Calculated properties

Nb3Mo4 (1 1 0) (C2/m), t_film = 4.4 Å / DFT-PBE / vacuum work function 4.08 eV
CoFe (11-20) (P-6m2), t_film = 4.8 Å / EAM (force field) / surface energy per unit area 2.04 J/m2
TaIrSi (Pnma) / DFT-PBE / unit-cell parameter a 6.426 Å / unit cell dimension b 3.811 Å / length of lattice vector c 7.327 Å / crystal density 14.85 g/cm³ / mean nearest-neighbour distance 2.498 Å / shortest interatomic contact 2.410 Å; vs measured: a = 6.381, b = 3.787, c = 7.268 Å (diffraction, on the paper's own axes)
hcp Co (P63/mmc), (10-10) surface, 10.8 Å film / DFT-PBE / magnetic moment per atom 1.67 Bohr magnetons per atom
ordered PtSSe0.5Te0.5 (P3m1) / DFT (LDA) / electronic density of states near the Fermi level (within about 0.4 eV) 0.273 states/eV per atom
Ge2SiC3 (Cm), neutral Si-on-C antisite (Si_C) (site 3 of 3), 36-atom cell, chemical potentials of the pure elements / DFT-r2SCAN / defect formation enthalpy ΔHf 0.84 eV
In2GaAsSb2 (Pmn21), neutral In vacancy (next to 3 As and 1 Sb), 24-atom cell, from the pure elements / DFT (LDA) (remark: doubtful: it includes the strain energy of another functional's geometry) / defect formation enthalpy ΔHf 3.10 eV
ordered Mg0.75Zn0.25O (Pm-3m), neutral vacant Zn site (Va_Zn), 32-atom cell, chemical potentials of the pure elements / DFT-PBE / defect formation enthalpy ΔHf 3.67 eV
YInF6 (C2) / DFT-PBEsol / unit-cell parameter a 6.008 Å / unit cell dimension b 6.008 Å / length of lattice vector c 8.455 Å / crystal density 3.457 g/cm³ / mean nearest-neighbour distance 2.098 Å / average distance between In and its 6 nearest neighbours 2.101 Å
Cu2In2STeSe2 (C2) / DFT-PBE / average distance between Se and its 4 nearest neighbours 2.566 Å / average distance between Te and its 4 nearest neighbours 2.705 Å
ordered AlP0.4As0.4Sb0.2 (0 1 0) (Imm2), t_film = 4.0 Å / DFT (LDA) / IP 5.08 eV
SnSi3 (P-4m2), Ga substituting for Si (next to 2 Si and 2 Sn), 1 in 24 / DFT-PBE (remark: doubtful) / substitutional energy 0.09 eV
iron(III) sulfide (R-3c) / DFT-PBE (remark: doubtful) / electronic density of states near the Fermi level (within about 0.2 eV) 0.418 states/eV per atom
ordered Mo0.75W0.25Te2, free-standing 2D crystal / MACE-MPA-0 (machine-learned potential) / formation enthalpy -0.24 eV per atom
β-Sn3N4 (P63/m), S substituting for N (site 2 of 2), 1 in 16 / optB88-vdW (remark: doubtful: it includes the strain energy of another functional's geometry) / substitutional energy -0.38 eV
InAlO3 (P6_3/mmc), neutral Al-on-In antisite (Al_In), supercell size: 30 atoms / DFT-PBEsol / computed largest gap near EF 2.189 eV / computed occupied-unoccupied gap 2.189 eV
monoclinic gallium(III) sulfide (0 1 0), t_film = 9.8 Å / PET-OMat-S (machine-learned potential) / surface energy per unit area 0.41 J/m2
wurtzite cadmium telluride (10-10), t_film = 11.9 Å / HSE06@PBE / conduction band minimum below the vacuum level 3.70 eV; vs measured: CdTe (zinc blende, F-43m): electron affinity = 4.28 eV (300 K)
zincblende indium phosphide (1 1 0) (F-43m), t_film = 6.3 Å / PBE+D3(BJ) (remark: doubtful: it includes the strain energy of another functional's geometry) / surface energy per unit area 0.83 J/m2; vs measured: surface energy = 0.86 J/m² ((110) face, fracture surface energy)
β-AgMgSb (P4/nmm) / MACE-MPA-0 (machine-learned potential) / cell volume per atom 22.8 A^3/atom; vs measured: AgMgSb (I-4c2): volume = 22.27 Å³/atom (diffraction)
inverse spinel magnesium orthotitanate (Imma), neutral vacant O site (Va_O) (next to 3 Mg and 1 Ti), supercell size: 28 atoms / SCAN (remark: doubtful: the moment doesn't fit the electron count, so bands are partly filled on this k-mesh) / net spin magnetization integrated over the cell 1.811 μ_B / highest spin magnetic moment among all atomic sites 0.337 μ_B
MoSSe, substitutional Cl on the S site (Cl_S) in a sheet, +1% in-plane biaxial strain, 1 in 12 substituted / DFT-r2SCAN (remark: doubtful) / vacuum work function 3.78 eV
MgMnGe (1 0 0) (P4/nmm), t_film = 9.7 Å / vdW-DF-C09 (remark: doubtful: it includes the strain energy of another functional's geometry) / surface energy per unit area 1.71 J/m2
dibarium silicide (1 1 1) (Fm-3m), t_film = 18.5 Å / DFT-PBE / computed lowest direct bandgap 0.208 eV
ordered In0.5Al0.5Se0.5Te0.5 (P3m1) / optB88-vdW / computed Eg 0.38 eV
Bi2SbTe3 (P3m1), neutral Te vacancy (site 3 of 6), 36-atom cell, from the pure elements / r²SCAN+D3(BJ) (remark: doubtful: it includes the strain energy of another functional's geometry) / defect formation enthalpy ΔHf 1.93 eV
ordered W0.25Mo0.75 (0 1 0) (Cmmm), t_film = 6.7 Å / DFT (LDA) / vacuum work function 5.00 eV
lanarkite-type dilead molybdate / DFT-PBE (remark: doubtful) / electron effective mass 1.14 m_e
chromium silicon telluride (R-3), free-standing 2D crystal, 1L nanosheet / r²SCAN+rVV10 / highest spin magnetic moment among all atomic sites 3.196 μ_B
lithium aluminate (0 0 1) (P4_12_12), t_film = 4.7 Å / DFT-PBEsol / mean nearest-neighbour distance 1.732 Å / slab thickness d between the centres of the outermost atoms 3.352 Å / shortest interatomic contact 1.670 Å
Pb3ZrTi2O9 (P4mm), substitutional Bi on the Pb site (Bi_Pb) (site 3 of 3), site fraction 1/6 / TPSS / computed largest gap near EF 2.010 eV / computed occupied-unoccupied gap 0.000 eV
Cu3Au-type Ni3Mn (1 1 1), t_film = 8.1 Å / DFT-PBE (remark: doubtful: it includes the strain energy of another functional's geometry) / surface energy per unit area 2.05 J/m2